{"compound": "Ruddlesden-Popper K₃Zn₂F₇", "system": "+0.8% (100) biaxial strain", "method": "HSE06+BSE", "binding energy of the lowest direct exciton [eV]": 1.483, "energy of the lowest bright exciton [eV]": 6.605, "refractive index at 589 nm with excitons": 1.509}
{"compound": "SrCaCl₄", "space_group": "Cmmm, No. 65", "method": "G0W0+BSE", "binding energy of the lowest direct exciton [eV]": 1.133, "energy of the lowest bright exciton [eV]": 7.748, "refractive index at 589 nm with excitons": 1.666}
{"compound": "CsBrF₂", "space_group": "R3̄m, No. 166", "method": "HSE06+BSE", "binding energy of the lowest direct exciton [eV]": 3.917, "energy of the lowest bright exciton [eV]": 3.294}
{"compound": "Li₅NCl₂", "space_group": "Immm, No. 71", "method": "HSE06+BSE", "binding energy of the lowest direct exciton [eV]": 0.822, "energy of the lowest bright exciton [eV]": 2.908, "refractive index at 589 nm with excitons": 2.110}
{"compound": "CdLiVO₄", "space_group": "Cmcm, No. 63", "system": "at p = 5 GPa", "method": "HSE06+BSE", "binding energy of the lowest direct exciton [eV]": 1.033, "energy of the lowest bright exciton [eV]": 3.764, "refractive index at 589 nm with excitons": 2.108}
{"compound": "wolframite-type scandium tantalate", "system": "-3% strain along [010], no Poisson relaxation", "method": "G0W0+BSE", "binding energy of the lowest direct exciton [eV]": 0.683, "refractive index at 589 nm with excitons": 2.209}
{"compound": "HfSnO₄", "space_group": "I4̄m2, No. 119", "system": "-0.8% (110) biaxial strain", "method": "HSE06+BSE", "binding energy of the lowest direct exciton [eV]": 0.431, "energy of the lowest bright exciton [eV]": 4.766, "refractive index at 589 nm with excitons": 2.037}
{"compound": "SrCdH₂O₂F₂", "space_group": "Pm, No. 6", "method": "HSE06+BSE", "binding energy of the lowest direct exciton [eV]": 1.130, "energy of the lowest bright exciton [eV]": 3.825, "refractive index at 589 nm with excitons": 1.670}
{"compound": "scheelite-type yttrium arsenate", "method": "G0W0+BSE", "binding energy of the lowest direct exciton [eV]": 0.985, "energy of the lowest bright exciton [eV]": 6.611, "refractive index at 589 nm with excitons": 1.882}
{"compound": "strontium scandate", "space_group": "Cmcm, No. 63", "method": "HSE06+BSE", "binding energy of the lowest direct exciton [eV]": 0.549, "refractive index at 589 nm with excitons": 2.052}
{"compound": "Mg₂LuNbO₆", "space_group": "R3, No. 146", "method": "HSE06+BSE", "remark": "doubtful", "binding energy of the lowest direct exciton [eV]": 1.095, "energy of the lowest bright exciton [eV]": 4.384, "refractive index at 589 nm with excitons": 2.139}
{"compound": "w-boron nitride", "method": "HSE06+BSE", "binding energy of the lowest direct exciton [eV]": 0.585, "energy of the lowest bright exciton [eV]": 9.456, "refractive index at 589 nm with excitons": 2.193, "measured": "BN (4-coordinated): refractive index = 2.117 (at 589 nm); BN (hexagonal, P63/mmc): exciton binding energy = 130 meV"}
{"compound": "CaC2N2Se2", "space_group": "C2/c", "method": "HSE06+BSE", "binding energy of the lowest direct exciton [eV]": 1.033, "refractive index at 589 nm with excitons": 2.193}
{"compound": "zirconium(IV) chloride", "space_group": "I4̄2m, No. 121", "system": "at p = 4 GPa", "method": "HSE06+BSE", "binding energy of the lowest direct exciton [eV]": 1.468, "energy of the lowest bright exciton [eV]": 4.096, "refractive index at 589 nm with excitons": 2.048}
{"compound": "magnesium orthogermanate", "space_group": "P3̄m1, No. 164", "method": "HSE06+BSE", "binding energy of the lowest direct exciton [eV]": 0.931, "refractive index at 589 nm with excitons": 1.800, "measured": "Mg2GeO4 (Fd-3m): refractive index = 1.769 (powder, at 589 nm, grain immersion in white light)"}
{"compound": "tetragonal strontium molybdate", "method": "HSE06+BSE", "binding energy of the lowest direct exciton [eV]": 1.766, "energy of the lowest bright exciton [eV]": 3.791, "refractive index at 589 nm with excitons": 1.978, "measured": "refractive index = 1.91 (at 589 nm)"}